Calculated properties

HSE06@PBE gives zinc-blende GaN [F-43m] (+2.4% biaxial strain in the (001) plane) a calculated VBM–CBM gap of 2.7 eV. Measurements on unstrained GaN (zincblende, F-43m) find a band gap of 3.3 eV (0 K, direct).

PBEsol+D3(BJ) predicts that Cs2Zn2Cl3Br3 [P-6m2] (+2.4% biaxial strain in the (10-10) plane) has a calculated VBM–CBM gap of 3.6 eV.

PBE0@PBE predicts that CdZn2Se3 [P3m1] has a calculated VBM–CBM gap of 2.4 eV.

PBE+U predicts that ordered Mg₀.₂Zn₀.₈O [I4̄m2, tetragonal] has a calculated VBM–CBM gap of 1.5 eV. In experiments on Mg0.2Zn0.8O (alloy, wurtzite, P63mc), the optical gap is 3.75 eV (film, 300 K, nominal composition, Mg fraction 0.1725 by EDX, Tauc plot of absorption).

DFT (PBEsol) predicts that Pb6OTe5 [C2/m] (+2.4% biaxial strain in the (001) plane) has a calculated VBM–CBM gap of 0.5 eV.

optB88-vdW predicts that W2MoPd3Si3 [I4mm] has a calculated VBM–CBM gap of 0.0 eV.

DFT (PBEsol) gives ordered Hf₀.₂₅Zr₀.₅Ti₀.₂₅N [Pmm2, orthorhombic] a calculated VBM–CBM gap of 0.0 eV.

DFT (PBE) predicts that AgInSSe [Cc] has a calculated VBM–CBM gap of 0.2 eV.

SCAN predicts that ScInPI [P4mm, tetragonal] has a calculated VBM–CBM gap of 0.0 eV.

WC predicts that a sheet of WSSe (+1% biaxial strain in its plane) has a calculated VBM–CBM gap of 1.5 eV.

DFT (PBEsol) gives Al₂Ti₄CN [P3̄m1, trigonal] ((0001) in-plane biaxial strain of +1.5%) a calculated VBM–CBM gap of 0.0 eV.

rev-vdW-DF2 gives NbSeS [P-3m1] a calculated VBM–CBM gap of 0.0 eV.

RPBE gives tantalum(III) nitride [P6₃/mmc, hexagonal] (using the MoN cell parameters) a calculated VBM–CBM gap of 0.0 eV. In the lab, unstrained TaN (ε, hexagonal B35) shows a band gap of 0 eV (a metal, no gap).

PBE0@PBE predicts that LiSbTe₂ [Fd3̄m, cubic] has a calculated VBM–CBM gap of 1.9 eV.

DFT (LDA) predicts that chalcopyrite AgInSe2 [I-42d] (-1% biaxial strain in the (001) plane) has a calculated VBM–CBM gap of 0.0 eV. In experiments on unstrained AgInSe2 (I-42d), the band gap is 1.2 eV (powder, optical band gap).

revPBE gives ordered Ta₀.₅Nb₀.₅P [Imm2, orthorhombic] (+0.75% [010] uniaxial strain) a calculated VBM–CBM gap of 0.0 eV.

AM05 predicts that niobium monophosphide [I4₁md, tetragonal] ((110) in-plane biaxial strain of -1.5%) has a calculated VBM–CBM gap of 0.0 eV. In the lab, unstrained NbP (non-centrosymmetric tetragonal, I41md) shows a band gap of 0 eV (metallic, no gap).

DFT (PBEsol) predicts that Ba2ZrTiO6 [P4/mmm] has a calculated VBM–CBM gap of 2.3 eV. Experiment gives Ba2ZrTiO6 (alloy, Pm-3m) a band gap of 3.3 eV (diffuse reflectance).

PBEsol+SOC predicts that ScTaIn2As2 [F222] has a calculated VBM–CBM gap of 0.0 eV.

DFT (PBEsol) gives Ni₂PtCo₂ [R3̄m, rhombohedral] (ε_biax = +1.6% in the (0001) plane, all other strains zero) a calculated VBM–CBM gap of 0.0 eV.

DFT (LDA) gives TaNbCo4 [R-3m] (+4.5% biaxial strain in the (0001) plane) a calculated VBM–CBM gap of 0.0 eV.

PBE+D3(BJ) predicts that alpha-quartz silicon(IV) oxide [P3₁21, trigonal] (ε_biax = -3% in the (0001) plane, all other strains zero) has a calculated VBM–CBM gap of 6.0 eV. In the lab, unstrained SiO2 (α-quartz, P3121) shows a band gap of 8.9 eV.

HSE06@PBE gives ordered Sn₀.₂₅Ge₀.₂₅Si₀.₅O₂ [Imm2, orthorhombic] (+1.5% [010] uniaxial strain) a calculated VBM–CBM gap of 4.6 eV.

optB88-vdW gives Al₄NPAs₂ [R3m, rhombohedral] (at 9 GPa) a calculated VBM–CBM gap of 0.0 eV.